Computed values

| compound | symmetry | observed | functional | volume [Å³ per atom] |
|---|---|---|---|---|
| YOI | R-3m | - | MACE-MPA-0+D3(BJ) (machine-learned potential) | 23.7 |
| VSi<sub>2</sub> | Fm-3m | VSi2 (P6422): volume 12.82 Å³/atom (diffraction) | r2SCAN | 15.5 |
| MgIn<sub>3</sub> | Pm-3m | - | PET-OMAD-S (machine-learned potential) | 23.8 |
| Ni2AuSn | Fm-3m | - | GAM | 15.0 |